Calculated properties

[r2SCAN+D3(BJ)] TlSiS3 (P-31m), +0.5% biaxial strain in the (0001) plane: length of lattice vector a = 6.353 angstrom, lattice parameter c = 6.532 angstrom, ρ = 4.781 g cm⁻³, mean nearest-neighbour distance = 2.257 angstrom, shortest bond length from Si to its first coordination sphere = 2.129 angstrom, d_max from Si to its first coordination shell = 2.297 angstrom
[r2SCAN meta-GGA] monoclinic lanthanum diselenide (P21/c, no. 14): length of lattice vector a = 8.623 angstrom, b-axis length = 4.287 angstrom, lattice parameter c = 8.562 angstrom, ρ = 6.230 g cm⁻³, mean nearest-neighbour distance = 2.846 angstrom, ∠(a, c) of the conventional cell = 90.22 deg
[r2SCAN meta-GGA] tetragonal AlGaN2 (P4/nmm, no. 129), -0.8% biaxial strain in the (001) plane: length of lattice vector a = 2.897 angstrom, lattice parameter c = 8.347 angstrom, ρ = 5.911 g cm⁻³, mean nearest-neighbour distance = 2.027 angstrom, shortest bond length from N to its first coordination sphere = 2.006 angstrom, d_max from N to its first coordination shell = 2.175 angstrom
[r2SCAN meta-GGA] tetragonal AlCuBaSi2 (I-4m2, no. 119): length of lattice vector a = 4.392 angstrom, lattice parameter c = 10.29 angstrom, ρ = 4.754 g cm⁻³, mean nearest-neighbour distance = 2.699 angstrom, shortest bond length from Si to its first coordination sphere = 2.512 angstrom, d_max from Si to its first coordination shell = 2.560 angstrom
[r2SCAN meta-GGA] B20 nickel monosilicide (P213, no. 198): length of lattice vector a = 4.465 angstrom, ρ = 6.477 g cm⁻³, mean nearest-neighbour distance = 2.334 angstrom; vs experiment: NiSi (Pnma): density = 5.99 g/cm³
[r2SCAN meta-GGA] η-manganese(II) nitride (I4/mmm, no. 139): length of lattice vector a = 2.962 angstrom, lattice parameter c = 12.06 angstrom, ρ = 6.055 g cm⁻³, mean nearest-neighbour distance = 1.996 angstrom, shortest bond length from Mn to its first coordination sphere = 1.933 angstrom, d_max from Mn to its first coordination shell = 2.095 angstrom; vs experiment: a = 2.977, c = 12.265 Å (powder, XRD Rietveld refinement)
[r2SCAN meta-GGA] paramontroseite VO2 (Pnma), +1% biaxial strain in the (001) plane: length of lattice vector a = 9.374 angstrom, b-axis length = 2.863 angstrom, lattice parameter c = 4.768 angstrom, ρ = 4.305 g cm⁻³, mean nearest-neighbour distance = 1.849 angstrom, shortest bond length from V to its first coordination sphere = 1.840 angstrom; vs experiment: VO2 (Pnma): a = 9.446 Å (quoted from Muller and Joubert, on the paper's own axes); unstrained VO2 (paramontroseite, orthorhombic, Pnma): density = 4 g/cm³
[r2SCAN meta-GGA] PdCuIn2 (P-3m1): length of lattice vector a = 4.165 angstrom, lattice parameter c = 5.196 angstrom, ρ = 8.501 g cm⁻³, mean nearest-neighbour distance = 2.657 angstrom, average distance d_avg from Cu to the 8 nearest atoms = 2.686 angstrom
[HSE06 hybrid DFT] Cd2SeS (P3m1): length of lattice vector a = 4.256 angstrom, lattice parameter c = 6.939 angstrom, ρ = 5.124 g cm⁻³, mean nearest-neighbour distance = 2.578 angstrom, average distance d_avg from S to the 4 nearest atoms = 2.570 angstrom
[r2SCAN+D3(BJ)] monoclinic AlInSe2Te (Cm, no. 8): length of lattice vector a = 6.920 angstrom, b-axis length = 3.859 angstrom, lattice parameter c = 9.743 angstrom, ρ = 5.455 g cm⁻³, mean nearest-neighbour distance = 2.603 angstrom, ∠(a, c) of the conventional cell = 90.19 deg
[r2SCAN meta-GGA] tetragonal Ga2ZrLuLa (I-4m2, no. 119), at 8 GPa: length of lattice vector a = 4.314 angstrom, lattice parameter c = 12.15 angstrom, ρ = 8.000 g cm⁻³, mean nearest-neighbour distance = 2.755 angstrom, shortest bond length from Lu to its first coordination sphere = 2.826 angstrom, d_max from Lu to its first coordination shell = 3.050 angstrom
[r2SCAN meta-GGA] tetragonal CoFeSrSi2 (I-4m2, no. 119), +0.75% biaxial strain in the (001) plane: length of lattice vector a = 4.005 angstrom, lattice parameter c = 10.51 angstrom, ρ = 5.094 g cm⁻³, mean nearest-neighbour distance = 2.448 angstrom, shortest bond length from Co to its first coordination sphere = 2.245 angstrom, d_max from Co to its first coordination shell = 2.245 angstrom
[r2SCAN meta-GGA] orthorhombic MgSrCa2 (Cmmm, no. 65): length of lattice vector a = 5.686 angstrom, b-axis length = 5.694 angstrom, lattice parameter c = 10.01 angstrom, ρ = 1.968 g cm⁻³, mean nearest-neighbour distance = 3.595 angstrom, average distance d_avg from Ca to the 13 nearest atoms = 3.885 angstrom
[HSE06 hybrid DFT] AgMn2InTe4 (I-42m): length of lattice vector a = 6.467 angstrom, lattice parameter c = 12.72 angstrom, ρ = 5.261 g cm⁻³, mean nearest-neighbour distance = 2.773 angstrom
[r2SCAN meta-GGA] NaYSSe (R3m): length of lattice vector a = 4.049 angstrom, lattice parameter c = 20.30 angstrom, ρ = 3.853 g cm⁻³, mean nearest-neighbour distance = 2.832 angstrom
[DFT (PBEsol)] Sn4PbSe5 (I4/m): length of lattice vector a = 9.466 angstrom, lattice parameter c = 5.980 angstrom, ρ = 6.674 g cm⁻³, mean nearest-neighbour distance = 2.965 angstrom, shortest bond length from Sn to its first coordination sphere = 2.958 angstrom, d_max from Sn to its first coordination shell = 2.997 angstrom
[r2SCAN meta-GGA] orthorhombic Si2CSn (Fmm2, no. 42): length of lattice vector a = 3.677 angstrom, b-axis length = 8.957 angstrom, lattice parameter c = 9.069 angstrom, ρ = 4.156 g cm⁻³, mean nearest-neighbour distance = 1.994 angstrom, average distance d_avg from Sn to the 2 nearest atoms = 2.222 angstrom
[r2SCAN meta-GGA] monoclinic Ni2Pt2Mn (C2/m, no. 12): length of lattice vector a = 4.678 angstrom, b-axis length = 2.702 angstrom, lattice parameter c = 10.71 angstrom, ρ = 13.95 g cm⁻³, mean nearest-neighbour distance = 2.556 angstrom, average distance d_avg from Mn to the 12 nearest atoms = 2.602 angstrom
[r2SCAN meta-GGA] monoclinic CdPb2S2Se (Cm, no. 8): length of lattice vector a = 17.72 angstrom, b-axis length = 4.257 angstrom, lattice parameter c = 4.403 angstrom, ρ = 6.883 g cm⁻³, mean nearest-neighbour distance = 2.674 angstrom, ∠(a, c) of the conventional cell = 103.4 deg
[r2SCAN meta-GGA] orthorhombic Ag2BaGeS4 (I222, no. 23): length of lattice vector a = 6.744 angstrom, b-axis length = 7.035 angstrom, lattice parameter c = 8.060 angstrom, ρ = 4.811 g cm⁻³, mean nearest-neighbour distance = 2.423 angstrom; vs experiment: Ag2BaGeS4 (tetragonal, I-42m): density = 4.93 g/cm³ (calculated from X-ray cell)
[r2SCAN meta-GGA] A15 NiV3: length of lattice vector a = 4.635 angstrom, ρ = 7.053 g cm⁻³, mean nearest-neighbour distance = 2.386 angstrom; vs experiment: a = 4.7 Å (Cr3Si type)
[r2SCAN meta-GGA] orthorhombic Cu2AuAgSr2Si4 (C222, no. 21): length of lattice vector a = 6.060 angstrom, b-axis length = 10.14 angstrom, lattice parameter c = 6.075 angstrom, ρ = 6.398 g cm⁻³, mean nearest-neighbour distance = 2.619 angstrom
[r2SCAN meta-GGA] monoclinic Ga4N3P (Cm, no. 8): length of lattice vector a = 12.41 angstrom, b-axis length = 3.352 angstrom, lattice parameter c = 5.802 angstrom, ρ = 5.460 g cm⁻³, mean nearest-neighbour distance = 2.010 angstrom, ∠(a, c) of the conventional cell = 117.6 deg
[DFT (PBEsol)] trigonal AgYSe2 (P-3m1, no. 164): length of lattice vector a = 4.020 angstrom, lattice parameter c = 6.550 angstrom, ρ = 6.427 g cm⁻³, mean nearest-neighbour distance = 2.836 angstrom; vs experiment: AgYSe2 (orthorhombic, AgErSe2 type, P212121): density = 5.79 g/cm³ (X-ray density)
[r2SCAN meta-GGA] Cs2Rb2BeAsP (R3m), +0.75% biaxial strain in the (0001) plane: length of lattice vector a = 5.989 angstrom, lattice parameter c = 27.31 angstrom, ρ = 3.239 g cm⁻³, mean nearest-neighbour distance = 2.935 angstrom, shortest bond length from P to its first coordination sphere = 1.983 angstrom, d_max from P to its first coordination shell = 1.983 angstrom
[r2SCAN meta-GGA] tetragonal ZnRh2Ir (I-4m2, no. 119): length of lattice vector a = 3.810 angstrom, lattice parameter c = 7.557 angstrom, ρ = 14.03 g cm⁻³, mean nearest-neighbour distance = 2.683 angstrom
[r2SCAN meta-GGA] wurtzite cadmium oxide: length of lattice vector a = 3.652 angstrom, lattice parameter c = 5.627 angstrom, ρ = 6.562 g cm⁻³, mean nearest-neighbour distance = 2.190 angstrom; vs experiment: CdO (Fm-3m): density = 8.15 g/cm³ (293 K, crystalline)
[r2SCAN meta-GGA] SrHgSn (P63mc), +1% uniaxial strain along [0001]: length of lattice vector a = 4.918 angstrom, lattice parameter c = 8.441 angstrom, ρ = 7.642 g cm⁻³, mean nearest-neighbour distance = 3.050 angstrom, shortest bond length from Sr to its first coordination sphere = 3.334 angstrom, d_max from Sr to its first coordination shell = 4.220 angstrom
[r2SCAN meta-GGA] rhombohedral NbLu2KO6 (R3, no. 146): length of lattice vector a = 5.655 angstrom, lattice parameter c = 15.21 angstrom, ρ = 6.833 g cm⁻³, mean nearest-neighbour distance = 2.094 angstrom
[r2SCAN meta-GGA] orthorhombic Al4GaN5 (Imm2, no. 44), +0.5% uniaxial strain along [100]: length of lattice vector a = 3.123 angstrom, b-axis length = 15.55 angstrom, lattice parameter c = 4.379 angstrom, ρ = 3.867 g cm⁻³, mean nearest-neighbour distance = 1.893 angstrom, shortest bond length from Ga to its first coordination sphere = 1.946 angstrom
[DFT (PBEsol)] ZrTaCoSi2 (F222): length of lattice vector a = 5.327 angstrom, b-axis length = 5.329 angstrom, lattice parameter c = 10.93 angstrom, ρ = 8.288 g cm⁻³, mean nearest-neighbour distance = 2.485 angstrom, average distance d_avg from Co to the 8 nearest atoms = 2.562 angstrom
[HSE06 hybrid DFT] monoclinic Cd7S4TeSe2 (Cm, no. 8): length of lattice vector a = 30.59 angstrom, b-axis length = 4.281 angstrom, lattice parameter c = 6.045 angstrom, ρ = 5.139 g cm⁻³, mean nearest-neighbour distance = 2.586 angstrom, ∠(a, c) of the conventional cell = 101.4 deg